DFT results

crystal, space group, system, measured, method, remark, bulk modulus [GPa]
ReSSe, P-6m2, -, -, PBE+D3(BJ), -, 40
Ta₄NbC₅, I4/mmm, -, -, PET-OMAD-S (machine-learned potential), -, 301
B2 MgAg, Pm-3m, -, "bulk modulus 64.8 GPa (beta', single crystal, 350 K, from single-crystal elastic constants)", PET-OMat-S (machine-learned potential), -, 62
AlOI (aluminum oxyiodide), Pmmn, -, -, PET-OMAD-S+D3(BJ) (machine-learned potential), -, 53
NbTi₃Si₄, Pm, -, -, PET-OMAD-S (machine-learned potential), -, 152
TiCu, P-6m2, -, -, EAM (force field), doubtful: it relaxed to a cell whose proportions differ from the given one's by over 8%, 97
ZrVN₂, P4/mmm, -, -, PBEsol, -, 255
sphalerite zinc telluride, -, -, bulk modulus 51 GPa, LDA, -, 56
Ca3PbS, Pm-3m, at 1 GPa, -, rSCAN, "doubtful: differences from other cells or methods may come from unequal k-meshes, smearings or other settings", 44
Li₂MnCoP₂, P-4m2, -, -, PET-OMat-S (machine-learned potential), -, 72
CaBi2O6, P42/mnm, -, -, MACE-MPA-0 (machine-learned potential), -, 95
Ta3Ti2V2C7, R-3m, -, -, PET-MAD-S 1.6 (machine-learned potential), -, 235
CsCl-type AlNi, -, -, bulk modulus 166 GPa, SevenNet-l3i5 (machine-learned potential), -, 163
Mo₂CrN₃, R-3c, -, -, MACE-MPA-0 (machine-learned potential), -, 359
Cd₄Zn₄S₇Se, P3m1, -, -, Stillinger-Weber (force field), -, 75
Ba₂SnPbO₆, P4/mmm, -, -, MACE-MPA-0 (machine-learned potential), -, 113
HfNbC2, P4/mmm, -, -, MACE-MPA-0 (machine-learned potential), -, 301
W2Se3Te, Pmc21, -, -, PET-OMat-S+D3(BJ) (machine-learned potential), -, 53
MgZnGe₂O₆, R3, -, -, MACE-MPA-0 (machine-learned potential), -, 159
Pb₃SiO, Pm-3m, -, -, PBE, -, 53
fcc platinum, -, -, "bulk modulus 282.7 GPa (fcc, 300 K)", PBEsol, -, 293
Hg2SSe, Cm, -, -, PBEsol, -, 54
YRu₃GaBi, P-6m2, -, -, SevenNet-l3i5 (machine-learned potential), -, 138
Cu₂ZnHfO₄, P-3m1, -, -, MACE-MPA-0 (machine-learned potential), -, 142
CdHg₄S₅, R3m, -, -, SevenNet-0 (machine-learned potential), -, 46
MgZn₆O₇, R3m, -, -, rigid-ion Morse (force field), -, 147
beta-mercury sulfide, F-43m, -, "HgS (cinnabar, P3121): bulk modulus 19.4 GPa (diamond-anvil powder XRD)", PBEsol, -, 60
Zn3S2Te, P3m1, -, -, PET-OMat-S (machine-learned potential), -, 56
cubic perovskite calcium stannate, -, -, CaSnO3 (Pnma): bulk modulus 163 GPa (high-pressure diffraction), PET-MAD-S 1.6 (machine-learned potential), -, 165
TiN, P63/mmc, -, "TiN (rock-salt, Fm-3m): bulk modulus 318 GPa", PBEsol, -, 294
LiMg₂, P6₃/mmc, -, -, PET-OMat-S (machine-learned potential), -, 27
spinel tin nitride, Fd-3m, -, "bulk modulus 149 GPa (γ, spinel, equation of state)", LDA, -, 181